delta′-Ti2N (I41/amd, #141), (001) biaxial strain, ε = +1% by MN15-L -> calculated Eg 0.00 eV
orthorhombic VWRhPt (Pmmm, #47), strained +3% in shear between [100] and [001] by LDA -> calculated Eg 0.00 eV
tetragonal ordered Ta2Ge0.5Si0.5 (I422, #97) by HSE12 -> calculated Eg 0.00 eV
monoclinic YBiO4 (C2/c, #15) by DD-r2SCANH -> calculated Eg 2.71 eV
hexagonal CsLaO2 (P63/mmc, #194), constrained to the FrLaO2 lattice by SCAN+rVV10 -> calculated Eg 3.27 eV
Mg2Zn2S3Te (Amm2), at 3 GPa by HSE06 -> calculated Eg 2.06 eV
KCuCl2 (R-3m), -1% biaxial strain in the (0001) plane by HSE06 -> calculated Eg 4.76 eV
RuNiMgGa (F-43m), on the lattice of RuNiZnGa by HSE06 -> calculated Eg 0.00 eV
LiNbO2 (P63/mmc), -3% uniaxial strain along [11-20] by GW (G0W0@HSE06) -> calculated Eg 2.53 eV
TiCo3Ga4 (P4/mmm), on the lattice of MnCo3Ga4 by LDA -> calculated Eg 0.00 eV
AlB2-type HfB2 (P6/mmm), -1.5% uniaxial strain along [11-20] by HSE06 -> calculated Eg 0.00 eV; vs expt.: unstrained HfB2 (P6/mmm): band gap = 0 eV (a metal, no gap)
α-ThSiO4 by DD-PBE0 -> calculated Eg 7.89 eV
monoclinic SrCuIn (C2/m, #12), constrained to the SrAgIn lattice by r2SCAN+SOC -> calculated Eg 0.00 eV
orthorhombic TiWAl (Cmcm, #63) by r2SCAN+SOC -> calculated Eg 0.00 eV
SrMgO2 (P3121) by rev-vdW-DF2 -> calculated Eg 3.26 eV
C2HgN2Se2 (P21/c) by HSE06+D3 -> calculated Eg 3.33 eV
Cu2AuIn2 (P3m1) by WC -> calculated Eg 0.00 eV
tetragonal NaLaSnO4 (P4/nmm, #129) by HSE06 -> calculated Eg 3.82 eV
antiperovskite Sc3BPb by PBEsol -> calculated Eg 0.00 eV
MnCo3Ga2 (P2/m) by r²SCAN -> calculated Eg 0.00 eV
half-Heusler TiIrAs by PBE0 -> calculated Eg 2.24 eV
rhombohedral ZnAlAsSe (R3m, #160), -1.5% biaxial strain in (0001), no Poisson relaxation by evGW0@PBEsol -> calculated Eg 2.65 eV
GaAl2N3 (I-4m2), -4.5% uniaxial strain along [001], other dimensions held by GLLB-SC -> calculated Eg 5.53 eV; vs expt.: GaAl2N3 (alloy, P63mc): band gap = 4.87 eV (film, optical transmittance and reflectance)
hexagonal CsICl2 (P63/mmc, #194) by HSE06 -> calculated Eg 3.60 eV